First-principles data

[optB88-vdW] Si (Pm-3m): volume = 17.1 Å³/atom; vs observed: Si (Fd-3m): volume = 20.02 Å³/atom (298 K, diffraction)
[r²SCAN] trigonal Ga3Y4BN8 (P3m1): volume = 14.3 Å³/atom
[r²SCAN+D3(BJ)] UH2O4 (Cmce), +3% biaxial strain in the (100) plane: static permittivity = 9.3
[GGA-PBEsol] rhombohedral WRu4NiAl2 (R-3m), +2.4% (10-10) biaxial strain: volume = 13.7 Å³/atom
[HSE] IrCu4Al5 (P4/mmm): density of states within about 0.2 eV of the Fermi level = 0.245 states/eV per atom
[GGA-PBEsol] orthorhombic Y6HgIn5 (Cmmm): density of states within about 0.4 eV of the Fermi level = 0.620 states/eV per atom
[r²SCAN] monoclinic PbSbSe2I (C2/m), at 1.5 GPa: calculated smallest direct gap = 1.234 eV
[HSE] monoclinic Ta3AgAu (Cm): calculated band gap = 0.00 eV